First-principles data

PBEsol+DMFT predicts that VZrS2Se2 (P-6m2, No. 187) has a largest local d moment surviving at long times in the paramagnet of 0.743 μB, a maximum short-time (τ = 0) d-shell moment of 1.898 μB and a quasiparticle mass enhancement 1/Z of 1.754.
DFT (PBEsol) predicts that CrPO4 (Cmcm, No. 63) (P = 15 GPa) has a bulk elastic modulus of 191 GPa.
HSE06+D3 gives Ga8TeSe4S3 (P3m1) (at 4 GPa) a computed energy gap of 0.9 eV.
DFT-LDA predicts that Pd2Co (Immm, No. 71) (↑↓↑↓ spin order) (remark: doubtful) has a relative energy vs. the run started with all spins parallel of 111.3 meV per Co atom.
MACE-MPA-0 (machine-learned potential) gives Pb2Al4CoGd2 (I4/mmm, No. 139) (remark: without LO-TO splitting) a maximum zone-center phonon frequency (no LO-TO splitting) of 387 1/cm.
PET-OMat-S (machine-learned potential) predicts that Cu3NiCo4 (R-3m, No. 166) (-0.5% isotropic strain within the (10-10) plane) has a mean atomic volume of 11 Å³ per atom.
hybrid DFT (HSE06) gives Ag2Nb (P6/mmm, No. 191) (in the NbCu2 lattice) a bulk elastic modulus of 406 GPa.
r²SCAN+SOC gives Mn2LaSiGeC (P4mm, No. 99) a magnetic moment per atom of 1.0 μB/atom.
DFT (r2SCAN) gives GaNiO3 (P63/mmc, No. 194) a magnetic moment per atom of 0.2 μB/atom.
DFT (PBEsol) predicts that gamma-Nb4N3 (I4/mmm) (-1.5% uniaxial strain along [110]) has a density of states within about 0.2 eV of the Fermi energy of 0.403 states/eV per atom, a strain energy E_s of 3.037 meV per atom and a stress along the uniaxial loading direction (positive for tension) of -5.637 GPa.
DFT-LDA predicts that TeSe2 (C2, No. 5) (remark: doubtful: it relaxed to a cell whose proportions differ from the given one's by over 8%) has a bulk elastic modulus of 53 GPa.
DFT (r2SCAN) gives LuCsTe2 (P63/mmc, No. 194) a bulk elastic modulus of 30 GPa.
DSH gives TlNa2PTe4 (I-42m, No. 121) a computed minimum direct band gap of 1.642 eV.
r²SCAN+SOC gives hexagonal La2O3 (P-3m1, No. 164) ([1-100]–[0001] shear strain: +4.5%) (remark: doubtful) a reciprocal of the direction-averaged inverse hole effective mass of 1.619 mₑ.
DFT (r2SCAN) predicts that In4NAs2Sb (P-4m2, No. 115) has a mean atomic volume of 26 Å³ per atom.
DFT (PBEsol) predicts that Pt2PdSbTe (P21/m, No. 11) (remark: doubtful: the cells may differ in a second way, such as a distortion that only some of them made, so their differences needn't come from the stated change) has a density of states within about 0.2 eV of the Fermi energy of 0.435 states/eV per atom.
DFT (r2SCAN) predicts that Hf4CdGaN2 (P-6m2) has a mean atomic volume of 16 Å³ per atom.
DFT (r2SCAN) gives Al7NP6 (R3m) (on the lattice of Ga7NP6) a reciprocal of the direction-averaged inverse hole effective mass of 0.443 mₑ.
DFT (PBEsol) gives cubic SnSrO3 (biaxially strained by +3% in the (111) plane, cell otherwise fixed) a strain energy E_s of 25.26 meV per atom and an average in-plane stress (σ_xx + σ_yy)/2 (tensile > 0) of 9.667 GPa.
DFT (PBEsol) gives MgZnHg2Te4 (I-42m) an average electron effective mass of 0.04 mₑ.
DFT (PBEsol) predicts that Ru4IrCo (P3m1) (-1.6% uniaxial strain along [11-20]) has a mean atomic volume of 13 Å³ per atom.
DFT (PBEsol) gives La3Ag2NiGa2Sn (Imm2) a formation energy of -0.5 eV/atom.
MACE-MPA-0 (machine-learned potential) predicts that TiTe (P-6m2, No. 187) has a mean atomic volume of 21 Å³ per atom. Measurements on TiTe (P63/mmc) find a volume of 20.34 Å³/atom (diffraction).
hybrid DFT (HSE06) predicts that MgCaTeSO8 (P3m1, No. 156) has a computed minimum direct band gap of 4.685 eV.